{"compound": "CrZr6As2", "space_group": "P-62m", "method": "DFT-r2SCAN", "cell volume per atom [Å³/atom]": 20}
{"compound": "Li4Rb3KTe4", "space_group": "I4mm", "system": "ε_biax = -1% in the (001) plane", "method": "DFT-PBEsol", "m_e* [m_e]": 0.23}
{"compound": "NiFe5Mn", "space_group": "R3m", "method": "MACE-MPA-0 (machine-learned potential)", "G_Hill [GPa]": 50.72, "E_Hill [GPa]": 132.6, "elastic stiffness constant C11 [GPa]": 223.4, "elastic stiffness constant C12 [GPa]": 70.26, "elastic stiffness constant C13 [GPa]": 41.01, "elastic stiffness constant C33 [GPa]": 280.7}
{"compound": "Ba2OTe", "space_group": "P4/nmm", "system": "biaxially strained by -3% in the (001) plane, cell otherwise fixed", "method": "DFT-HSE06", "theoretical minimum direct band gap [eV]": 2.539, "median energy of optical transitions [eV]": 6.652, "strain energy per atom [meV per atom]": 21.64, "average in-plane normal stress (+ tensile, − compressive) [GPa]": -3.733, "measured": "Ba2OTe (P4/nmm): optical gap = 2.93 eV (for light polarised perpendicular to c, at an unstated temperature, by optical absorption, on a thin flake of a single crystal)"}
{"compound": "gamma-SeO2", "space_group": "Pmc21", "system": "+5.4% [001]/[100] shear strain", "method": "r2SCAN+D3(BJ)", "average nearest-neighbour interatomic distance [Å]": 1.691, "d_min(O–first shell) [Å]": 1.632, "maximum distance from O to its first-shell neighbors [Å]": 1.818}
{"compound": "C2H4S2", "space_group": "Pna21", "method": "rVV10", "cell volume per atom [Å³/atom]": 13}
{"compound": "AgPt4Eu", "space_group": "F-43m", "method": "DFT-PBEsol", "remark": "not the ground state", "spin polarisation near the Fermi level [%]": 64.73, "G_Hill [GPa]": 77.29, "E_Hill [GPa]": 202.3, "elastic stiffness constant C11 [GPa]": 256.0, "elastic stiffness constant C12 [GPa]": 136.2, "elastic stiffness constant C44 [GPa]": 91.68}
{"compound": "ReRb2CsO4", "space_group": "P-42c", "method": "B1WC", "remark": "doubtful: it includes the strain energy of another functional's geometry", "total-energy difference E − E(ordered I-4) [meV per atom]": 3.213}
{"compound": "NbTi2AlN4", "space_group": "R3m", "system": "using the CrTi2NbN4 cell parameters", "method": "TPSS", "DOS near E_F (about ±0.2 eV) [states/eV per atom]": 0.315}
{"compound": "GaBNAs", "space_group": "Pmm2", "method": "DFT-PBEsol", "theoretical E_g [eV]": 0.0}
{"compound": "IrCo5Ag2", "space_group": "Amm2", "system": "-1% uniaxial strain along [001]", "method": "HISS", "DOS near E_F (about ±0.2 eV) [states/eV per atom]": 0.321, "spin polarisation near the Fermi level [%]": -40.04, "largest local magnetic moment (spin contribution) [μB]": 2.099}
{"compound": "Hg4As3P5", "space_group": "P1", "method": "DFT-r2SCAN", "cell volume per atom [Å³/atom]": 25}
{"compound": "PtCo2PdGe2", "space_group": "Amm2", "system": "at a pressure of 3 GPa", "method": "DFT-PBEsol", "DOS near E_F (about ±0.4 eV) [states/eV per atom]": 0.755, "largest local magnetic moment (spin contribution) [μB]": 1.192}
{"compound": "RhSeSO8", "space_group": "Cm", "system": "at a pressure of 4 GPa", "method": "DFT (LDA)", "largest local magnetic moment (spin contribution) [μB]": 0.514}
{"compound": "Ni2Pt3Mn2", "space_group": "R3m", "method": "DFT-PBEsol", "DOS near E_F (about ±0.2 eV) [states/eV per atom]": 1.400, "spin polarisation near the Fermi level [%]": -13.17, "largest local magnetic moment (spin contribution) [μB]": 3.370}
{"compound": "ZrHf3Sb2As2", "space_group": "P-3m1", "system": "biaxially strained by +3% in the (10-10) plane, cell otherwise fixed", "method": "DFT-PBEsol", "strain energy per atom [meV per atom]": 30.97, "average in-plane normal stress (+ tensile, − compressive) [GPa]": 7.372}